We ran HSE06+D3 on LaCuOSe [P4/nmm] and found that its calculated minimum direct energy gap is 2.66 eV and its ρ is 7.17 g cm⁻³. In the lab, LaCuOSe (P4/nmm) shows a band gap of 2.8 eV (powder, diffuse reflectance absorption edge).